Task: estimate the r2SCAN meta-GGA result for PdH (palladium hydride) (space group P6_3mc, hexagonal).
Answer: calculated density 9.56 g/cm^3, cohesive energy (E_coh) 3.31 eV atom⁻¹ and total density of states (TDOS) at E_F 0.224 per eV per atom
Experimentally, PdH (Fm-3m) has a cohesive energy of 3.29 eV per atom.

Q: What does HSE06+D3 give for CuOSeY (space group P4/nmm, tetragonal)?
A: The E_f is -2.23 eV atom⁻¹.

Task: estimate the r2SCAN meta-GGA result for KCu3Sb5 (space group P6/mmm).
Answer: computed bandgap 0.00 eV

Q: What does r2SCAN meta-GGA give for the Li-Y-Rh compound Li2YRh2 (space group I4/mmm, tetragonal)?
A: The E_f is -0.24 eV atom⁻¹.

Task: estimate the r2SCAN meta-GGA result for Li5Bi6 (space group Immm).
Answer: computed bandgap 0.00 eV

Q: What does HSE06 hybrid DFT give for CdZnGe2P4 (space group I-4)?
A: The computed min. direct gap is 1.89 eV, the calculated density is 4.36 g/cm^3 and the formation energy with respect to competing phases is 10 meV atom⁻¹.

Q: What does r2SCAN meta-GGA give for ScAuSi (scandium gold silicide) (space group P-6m2, hexagonal)?
A: The volume per atom is 17.7 A^3/atom.
As measured, it has a volume of 17.42 Å³/atom (diffraction).

Q: What does r2SCAN, from the Fermi surface give for Pt3InH (space group Pm-3m)?
A: The average plasma frequency ω_p is 1.68 eV.

Q: What does r2SCAN meta-GGA give for the Mg-Ga compound Mg2Ga (space group Pnma, orthorhombic)?
A: The photon-energy span of the hyperbolic band is 0.00 eV, the C* is 2, the L* value is 90, the redness (a*) is -1, the b* is -2 and the minimum principal-axis plasma energy ħω_p,min is 5.39 eV.

Task: estimate the r2SCAN meta-GGA result for ClNTh (space group P4/nmm, tetragonal).
Answer: electronic contribution to the dielectric constant 5.45, min. optical phonon freq. (Γ point) 93 cm-1, highest Γ-point phonon frequency including LO–TO splitting 632 cm-1, ω_min of the polar optical modes 93 cm-1 and birefringence Δn at zero frequency 1.80

Task: estimate the r2SCAN, of the electrons alone, at long wavelengths result for Cl2I3Sc (space group C2/m, monoclinic).
Answer: n_max − n_min 0.767 and index of refraction 2.276

Q: What does r2SCAN+rVV10 give for Ag2ZnCl4 (silver zinc chloride) (space group I-42m, tetragonal)?
A: The low-frequency dielectric constant is 6.9.

Task: estimate the r2SCAN meta-GGA result for Sr2ScO3F (space group I4mm).
Answer: computed bandgap 4.30 eV
Measurements on Sr2ScO3F (K2MgF4-type layered perovskite, I4/mmm) find a band gap of 5.38 eV (powder, diffuse reflectance spectroscopy).

Q: What does optB86b-vdW give for KTlCl4 (potassium thallium chloride) (space group I4_1/a, tetragonal)?
A: The volume per atom is 30.1 A^3/atom.
In the lab, it shows a volume of 30.33 Å³/atom (diffraction).

Q: What does r2SCAN, for the best-conducting or the mean polarisation give for GeIr6P2 (space group I4/mmm, tetragonal)?
A: The energy of the first plasmon for the polarisation of highest conductivity or averaged over polarisations is 22.58 eV.

Task: estimate the r2SCAN meta-GGA result for Sb2Sn3Te3 (space group Pm-3m, cubic).
Answer: photon-energy span of the hyperbolic band 0.00 eV, C* 2, L* value 90, redness (a*) -2, b* -1 and minimum principal-axis plasma energy ħω_p,min 4.22 eV

Q: What does r2SCAN meta-GGA give for NaPtSb (space group F-43m)?
A: The solar absorptance of a flat surface is 29 %, the localized surface plasmon resonance quality factor −ε_1/ε_2 at 633 nm is 2.36, the optical reflectance for 633 nm light is 79 %, the visible light transmittance of a film 10 nm thick is 64 %, the polarization-dependent reflectance difference (633 nm) is 0 points and the ⟨ε_2^inter⟩ (λ = 800–2500 nm) is 20.7.

Q: What does an optimally tuned hybrid (PBE-based, with a spin-orbit correction) give for chalcopyrite CuGaS2 (space group I-42d, tetragonal)?
A: The excess of the minimum direct energy gap over E_g as predicted by the optimally tuned hybrid is 0.00 eV.

Task: estimate the r2SCAN+rVV10 result for the Lu-In-Sn compound Lu2In3Sn3 (space group R-3m, rhombohedral).
Answer: calculated density 9.04 g/cm^3, formation energy with respect to competing phases 43 meV atom⁻¹, cohesive energy (E_coh) 3.83 eV atom⁻¹ and total density of states (TDOS) at E_F 0.51 per eV per atom

Q: What does r2SCAN meta-GGA give for AlTaO4 (aluminum tantalum oxide) (space group I4_1md, tetragonal)?
A: The calculated density is 7.30 g/cm^3, the formation energy with respect to competing phases is 42 meV atom⁻¹ and the cohesive energy (E_coh) is 6.99 eV atom⁻¹.
In experiments on AlTaO4 (alumotantite, Pbcn), the density is 7.47 g/cm³.

Q: What does r2SCAN meta-GGA give for CdSSe2Si (space group C222_1, orthorhombic)?
A: The ε_∞ (r2SCAN) is 5.37.

Task: estimate the r2SCAN with the coupling to phonons result for anti-NiAs-type HMo.
Answer: r2SCAN Sommerfeld coefficient 2.80 mJ/(mol K²)

Q: What does r2SCAN meta-GGA give for Nd2Zn3P4 (space group P63/mmc)?
A: The volume per atom is 21.3 A^3/atom.

Task: estimate the Boltzmann equation in PET-MAD, on a structure that the potential relaxed and DFT didn't result for BeAs (space group P21/m) (temperature: 300).
Answer: average κ_L at 300 K (MLIP, BTE) 27.98 W m⁻¹ K⁻¹, κ_L along the highest-κ_L direction (BTE, MLIP, 300 K) 52.52 W m⁻¹ K⁻¹, phonon thermal conductivity κ_ph in the direction where it is lowest, from the Boltzmann equation with an ML potential at 300 K 11.95 W m⁻¹ K⁻¹, max/min LTC anisotropy at 300 K (MLIP-BTE) 4.39, MLIP-BTE average κ_lat at 300 K with no isotope scattering 27.98 W m⁻¹ K⁻¹ and avg. phonon linewidth/frequency (300 K, BTE, ML potential) 0.8 %